Task: estimate the r²SCAN+rVV10 result for LiCuTe (space group P6₃mc).
Answer: mean atomic volume 18.5 Å³/atom

Q: What does G0W0 with the Bethe-Salpeter equation (from r²SCAN) give for Li₃PS₄ (space group Pmn2₁)?
A: The computed optical band gap (G0W0-BSE) is 4.15 eV, the lowest direct excitonic transition energy from G₀W₀ and the Bethe–Salpeter equation is 4.15 eV and the computed exciton binding energy included in the optical gap is 0.81 eV.

Q: What does r2SCAN give for WCrRe2B2 (space group Fmm2)?
A: The calculated density is 15.50 g/cm3, the cohesive energy is 6.75 eV atom⁻¹ and the electronic density of states at the Fermi level N(E_F) is 0.539 per eV per atom.

Q: What does r²SCAN+U+rVV10 give for NaMnVBr₆ (space group C2)?
A: The calculated density is 4.07 g/cm3 and the E_hull (compound itself excluded from the hull) is 18 meV atom⁻¹.

Task: estimate the PBE result for Lu3Se4Cl (space group Cc).
Answer: total magnetic moment per atom 0.00 μB/atom

Q: What does r2SCAN give for NaTiO₂ (space group I4₁/amd)?
A: The calculated density is 3.98 g/cm3 and the cohesive energy is 5.44 eV atom⁻¹.

Task: estimate the r2SCAN result for Mn₄ON₂ (space group P4₂/nmc).
Answer: mean atomic volume 12.2 Å³/atom

Q: What does HSEsol give for Rb₂AuGaCl₆ (space group Fm3̄m)?
A: The mean atomic volume is 25.4 Å³/atom.

Task: estimate the r²SCAN+rVV10 with independent particles and HSE06's gap result for chalcopyrite ZnSnP2 (space group I-42d) (gap: HSE06, wavelength: 589, thickness: 500).
Answer: spread of the absorption onset energy E_onset between polarisations 0.01 eV, absorption coefficient at 589 nm 3.53 per μm, photovoltaic efficiency limit for an absorber thickness of 500 nm 26.2 % and high-frequency dielectric constant ε_∞ in the independent-particle approximation 9.90
In the lab, ZnSnP2 (I-42d) shows an electronic permittivity of 8.08 (chalcopyrite, 300 K).

Task: estimate the r2SCAN result for Ir₂MnAl (space group I4/mmm).
Answer: mean atomic volume 13.6 Å³/atom

Task: estimate the r2SCAN result for KLaF4 (space group P-6).
Answer: mean atomic volume 15.5 Å³/atom

Task: estimate the r2SCAN result for NaCuFe₂Se₃S (space group P1).
Answer: ΔE_f -0.60 eV atom⁻¹

Task: estimate the r2SCAN result for LiCo(SO₄)F (space group P1̄).
Answer: calculated density 3.41 g/cm3, E_hull (compound itself excluded from the hull) 9 meV atom⁻¹ and cohesive energy 4.53 eV atom⁻¹

Task: estimate the r²SCAN+U result for Cs₂CrO₃ (space group Cmcm).
Answer: ΔE_f -1.95 eV atom⁻¹

Task: estimate the r²SCAN+rVV10 result for Ca₂CdCl₆ (space group C2/c).
Answer: mean atomic volume 25.3 Å³/atom

Q: What does HSE06 give for Ba2AuO2Cl (space group R-3m)?
A: The computed VBM–CBM gap is 3.52 eV.

Task: estimate the PBE result for Nb3B8 (space group Fmmm).
Answer: bulk modulus 254 GPa

Q: What does r2SCAN give for Fe2PtGe (space group F-43m)?
A: The largest atomic magnetic moment is 3.07 μ_B, the saturation magnetisation μ_0M_s is 1.24 T, the magnitude of the spin polarization at the Fermi level is 9 % and the energy of the lowest non-ferromagnetic order relative to the ferromagnetic state is 82 meV per magnetic atom.

Task: estimate the PBE result for Fe2Ni2Pt (space group P4/m).
Answer: mean atomic volume 12.4 Å³/atom

Task: estimate the G₀W₀@r²SCAN result for defect chalcopyrite HgAl₂Se₄.
Answer: smallest direct energy gap from single-shot GW with r²SCAN orbitals and eigenvalues 2.92 eV and minimum direct gap minus fundamental gap from G0W0 on top of r2SCAN 0.00 eV

Task: estimate the r2SCAN result for WC-type MoP.
Answer: mean atomic volume 14.4 Å³/atom
Experimentally, it has a volume of 14.35 Å³/atom (diffraction).

Task: estimate the r2SCAN result for URhSi (space group Pnma).
Answer: largest atomic magnetic moment 2.24 μ_B, saturation magnetisation μ_0M_s 0.00 T, magnitude of the spin polarization at the Fermi level 0.0 % and energy of the lowest non-ferromagnetic order relative to the ferromagnetic state -33 meV per magnetic atom
Measurements on it find an ordered moment of 0.5 μB (for U) and a saturation moment per atom of 0.1903 μB (single crystal, 2 K, SQUID magnetometry).

Task: estimate the r²SCAN+rVV10 result for CaOs₂P₂ (space group I4/mmm).
Answer: calculated density 10.01 g/cm3, E_hull (compound itself excluded from the hull) -26 meV atom⁻¹, cohesive energy 6.03 eV atom⁻¹ and electronic density of states at the Fermi level N(E_F) 0.26 per eV per atom

Task: estimate the r2SCAN result for Pb₂BrClF₂ (space group P2₁/m).
Answer: total magnetic moment per atom 0.00 μB/atom

Q: What does PET-MAD, by classical dynamics at 300 K give for LuScPt₂In (space group P4₂/mnm) (temperature: 1200)?
A: The linear thermal expansivity at 300 K by molecular dynamics using a universal machine-learned force field is 13.3 ppm/K.

Q: What does PBE give for Sc₃Be₃Al₂B (space group P6̄2m)?
A: The ΔE_f is -0.15 eV atom⁻¹.

Q: What does r²SCAN+rVV10 give for Mg₄ZnO₄(OH)₂ (space group P3̄m1)?
A: The ΔE_f is -2.36 eV atom⁻¹.

Q: What does r2SCAN give for Ca₂CdAs₂ (space group Cmc2₁)?
A: The total magnetic moment per atom is 0.00 μB/atom.

Task: estimate the r2SCAN result for Ba₃In₂W₂O₁₂ (space group P4̄m2).
Answer: mean atomic volume 14.4 Å³/atom

Task: estimate the r2SCAN result for Sr₂SiS₄ (space group P2₁).
Answer: ΔE_f -1.78 eV atom⁻¹

Q: What does r²SCAN+rVV10 give for ordered YBr₀.₅Cl₂.₅ (space group Cm)?
A: The computed VBM–CBM gap is 4.71 eV.

Task: estimate the r2SCAN result for NiMn(CN)₃ (space group C2/m).
Answer: largest atomic magnetic moment 3.96 μ_B, saturation magnetisation μ_0M_s 0.00 T and energy of the lowest non-ferromagnetic order relative to the ferromagnetic state -31 meV per magnetic atom